Simulation summary

1. triclinic K2SbBrCl5 (space group P-1): HSEsol calculated minimum direct band gap 1.09 eV, D_calc 2.77 g/cm^3
2. trigonal GdY2H4 (space group P3m1): DFT (r2SCAN) mean atomic volume 15.4 Å³/atom
3. triclinic FeCrVO7 (space group P-1): r2SCAN+U E_form -1.88 eV/atom
4. monoclinic Rb3As7 (space group Cc): r2SCAN+rVV10 calculated band gap 1.60 eV
5. TlAgS (space group Cmcm), gap: HSE06, wavelength: 589, thickness: 500: r2SCAN with independent particles and HSE06's gap, at long wavelengths static refractive index in the independent-particle approximation 2.99, independent-particle birefringence Δn in the long-wavelength limit 0.196
6. orthorhombic MnSiN2 (space group Pna2_1): DFT (PBE) E_form -0.68 eV/atom
7. monoclinic (ClO2)ClO4 (space group Cc): r2SCAN+D4 D_calc 2.47 g/cm^3, decomposition energy (negative if stable) 209 meV/atom
8. orthorhombic PdNb2S4 (space group Pbam): r2SCAN+rVV10 net magnetic moment μ 0.00 μ_B/atom
9. rhombohedral Mn3OsO6 (space group R3): r2SCAN+U maximum local moment m_max 4.01 μB, J_s 1.17 T, absolute value of the spin polarization at E_F 100 %, energy change from FM to the most stable non-FM ordering 31 meV per magnetic atom
10. monoclinic VOF (space group P2_1/c), transition: Néel: r2SCAN linear response Weiss temperature from linear-response exchange parameters -82 K; vs experiment: VOF (rutile, P42/mnm): Curie-Weiss temperature = -10 K
11. rhombohedral NaIn5Se5S3 (space group R3m): r2SCAN+rVV10 E_form -0.80 eV/atom
12. cubic Ti2MnRh (space group Fm-3m): DFT (r2SCAN) D_calc 7.62 g/cm^3, decomposition energy (negative if stable) 52 meV/atom, cohesive energy 5.04 eV/atom, N(E_F) 0.24 per eV per atom
13. monoclinic BC8N (space group Pc): r2SCAN+rVV10 E_form -0.25 eV/atom
14. ZnSiSb2 (space group I-42d): hybrid DFT (HSE06) mean atomic volume 27.6 Å³/atom
15. rhombohedral HgPd2F6 (space group R3): DFT (r2SCAN) calculated minimum direct band gap 1.41 eV
16. BaHgSn (space group P63/mmc), compare: mixture: RPBE RPBE equilibrium volume 36.67 Å³/atom, RPBE enthalpy of formation ΔH_f at 0 K -0.476 eV/atom; vs experiment: volume = 33.17 Å³/atom (diffraction)
17. BaHgO2 (space group P-31m): hybrid DFT (HSE06) calculated minimum direct band gap 3.40 eV
18. Ge3SbI5 (space group P3m1): hybrid DFT (HSE06) calculated band gap 1.42 eV
19. CsAuTe (space group Pnma): HSEsol calculated band gap 2.35 eV
20. orthorhombic Bi2O2S (space group Cmce): r2SCAN+D4 net magnetic moment μ 0.00 μ_B/atom
21. monoclinic CrVF5 (space group C2/c): r2SCAN+U+rVV10 E_form -2.96 eV/atom
22. orthorhombic CsBiHf2O6 (space group Pmc2_1), compare: mixture: DFT (LDA) volume V calculated within the local density approximation (LDA) 14.14 Å³/atom, E_form calculated within the LDA -2.925 eV/atom
23. monoclinic Cr3O2 (space group C2/m): r2SCAN+U calculated band gap 0.00 eV
24. Ca2Zn2SiN4 (space group C2/m): DFT (r2SCAN) net magnetic moment μ 0.00 μ_B/atom
25. La2Ni17 (space group R-3m): DFT (r2SCAN) maximum local moment m_max 0.66 μB, J_s 0.42 T, absolute value of the spin polarization at E_F 69 %, energy change from FM to the most stable non-FM ordering 36 meV per magnetic atom
26. Cs2KAgF6 (space group Fm-3m): DFT (r2SCAN) D_calc 4.48 g/cm^3, decomposition energy (negative if stable) -39 meV/atom, cohesive energy 3.41 eV/atom
27. NaAlSi5 (space group Cmc21): r2SCAN+D3 E_form 0.00 eV/atom
28. LuCd2NbO6 (space group R3): DD-r2SCANH with spin-orbit coupling smallest vertical gap relative to the band gap E_g, both from DD-r2SCANH 0.19 eV
29. Hg3AsSeI (space group P3): r2SCAN+rVV10 decomposition energy (negative if stable) 22 meV/atom
30. trigonal CsHgCl3 (space group P3_221): DFT (PBE) D_calc 4.12 g/cm^3, decomposition energy (negative if stable) -5 meV/atom, cohesive energy 2.28 eV/atom
31. monoclinic V3S4 (space group C2/m), double counting: fixed, kelvin: 600: PBEsol+DMFT at 600 K with a fixed double counting share of the density of states projected onto magnetic ions at the poorer gap edge in dynamical mean-field theory (0 if there is no gap or a wide band sets it) 0.0 %
32. BiTeBr (space group P63mc): r2SCAN+D4 net magnetic moment μ 0.00 μ_B/atom